First-principles data

Task: estimate the TASK result for As2SSe2 (R-3m) (+3% biaxial strain in the (0001) plane, other dimensions held).
Answer: calculated E$_g$^dir 0.901 eV

Q: What does HSE give for wurtzite GaN (P63mc) (+1.2% uniaxial strain along [1-100])?
A: The calculated E$_g$^dir is 3.118 eV.
Experimentally, unstrained GaN (2H, P63mc) has a band gap of 3.4 eV.

Q: What does GGA-PBEsol give for rhombohedral Y$_3$AlN$_4$ (R3m, No. 160) (on the lattice of In3AlN4)?
A: The calculated E$_g$^dir is 2.310 eV.

Task: estimate the DSH result for Sc7InN8 (Cmmm).
Answer: calculated E$_g$^dir 1.736 eV

Q: What does DD-r²SCANH give for monoclinic Mg$_2$BrI$_3$ (Pm, No. 6) (+1.5% uniaxial strain along [010])?
A: The calculated E$_g$^dir is 5.769 eV.

Task: estimate the GW (G0W0 from r²SCAN) result for montroydite (HgO) (Pnma) (+2% biaxial strain in the (001) plane).
Answer: calculated E$_g$^dir 3.057 eV

Task: estimate the r²SCAN result for orthorhombic AgCNS (Pnnm, No. 58) (+1.5% biaxial strain in the (001) plane).
Answer: calculated E$_g$^dir 2.697 eV

Task: estimate the HSE result for monoclinic MgAg$_2$SiSSe$_3$ (Cm, No. 8).
Answer: calculated E$_g$^dir 1.978 eV and directionally averaged hole effective mass (harmonic mean) 0.797 m₀

Task: estimate the PBEsol+U result for trigonal MgBeZn$_2$Te$_4$ (P3m1, No. 156).
Answer: calculated E$_g$^dir 1.803 eV

Q: What does vdW-DF-cx give for monoclinic copper germanium sulfide (-1.5% biaxial strain in the (001) plane)?
A: The calculated E$_g$^dir is 0.265 eV.
Experimentally, unstrained Cu2GeS3 (Cc) has a band gap of 1.59 eV (exciton photoluminescence).

Q: What does HSE give for BiSeO (I4/mmm) (remark: doubtful)?
A: The calculated E$_g$^dir is 1.371 eV and the directionally averaged hole effective mass (harmonic mean) is 0.584 m₀.

Q: What does HSE give for Li2CuP (F-43m)?
A: The calculated E$_g$^dir is 2.499 eV.

Q: What does r²SCAN give for triclinic Mg$_4$Si$_3$GeN$_8$ (P1, No. 1) (+2.4% uniaxial strain along [010])?
A: The calculated E$_g$^dir is 4.550 eV.

Q: What does HISS give for tetragonal Rb$_2$AuH$_5$ (I4mm, No. 107)?
A: The calculated E$_g$^dir is 2.911 eV.

Task: estimate the HSE result for tetragonal GePbS$_4$ (I$\bar{4}$, No. 82).
Answer: calculated E$_g$^dir 2.342 eV and directionally averaged hole effective mass (harmonic mean) 0.690 m₀

Q: What does GGA-PBEsol give for ScTaO4 (P2/c) (on the lattice of ScBiO4)?
A: The calculated E$_g$^dir is 3.700 eV.

Q: What does MS2 give for ZnGa2SeSTe2 (P1)?
A: The calculated E$_g$^dir is 1.612 eV.

Task: estimate the optB88-vdW result for monoclinic Li$_2$LaRhO$_4$ (P2/m, No. 10).
Answer: calculated E$_g$^dir 1.254 eV

Q: What does TASK give for tetragonal InGa$_2$Al$_2$P$_5$ (I$\bar{4}$m2, No. 119)?
A: The calculated E$_g$^dir is 2.174 eV.

Task: estimate the GGA-PBEsol result for trigonal GaAl$_2$BP$_4$ (P3m1, No. 156).
Answer: calculated E$_g$^dir 0.756 eV

Task: estimate the r²SCAN result for monoclinic Cd$_2$Sn$_2$S$_3$Se (Cm, No. 8).
Answer: calculated E$_g$^dir 1.756 eV

Task: estimate the EV93 result for orthorhombic Rb$_2$PtTe$_2$ (Immm, No. 71).
Answer: calculated E$_g$^dir 1.625 eV

Q: What does HSE give for sanmartinite (zinc tungstate) (+1.2% uniaxial strain along [001])?
A: The calculated E$_g$^dir is 4.428 eV.

Q: What does HSE give for K3HCl2 (P-3m1) (-1.5% uniaxial strain along [11-20])?
A: The calculated E$_g$^dir is 5.303 eV.

Task: estimate the QSGW result for monoclinic K$_2$CaHfS$_4$ (P2/m, No. 10).
Answer: calculated E$_g$^dir 3.279 eV

Q: What does DSH give for InAl2N3 (P3m1)?
A: The calculated E$_g$^dir is 2.674 eV.

Task: estimate the TASK result for tetragonal BeO (beryllia) (P4$_2$/mnm, No. 136) (+1.5% uniaxial strain along [100]).
Answer: calculated E$_g$^dir 9.575 eV
As measured, unstrained BeO (wurtzite, P63mc) has a band gap of 10.6 eV.

Q: What does DD-r²SCANH+SOC give for orthorhombic Cd$_4$HgS$_4$Te (Imm2, No. 44) (+2% biaxial strain in the (001) plane, other dimensions held)?
A: The calculated E$_g$^dir is 1.145 eV.

Q: What does HSE give for MgZn4Te4S (I-4)?
A: The calculated E$_g$^dir is 2.388 eV.

Task: estimate the HSE result for orthorhombic Mg$_2$Cd$_2$HgSe$_5$ (Imm2, No. 44).
Answer: calculated E$_g$^dir 1.904 eV

Q: What does PBE0-1/3 give for rhombohedral RaPdBr$_6$ (R$\bar{3}$m, No. 166)?
A: The calculated E$_g$^dir is 2.449 eV.

Q: What does HSE give for Ga5P4Sb (Imm2)?
A: The calculated E$_g$^dir is 1.419 eV.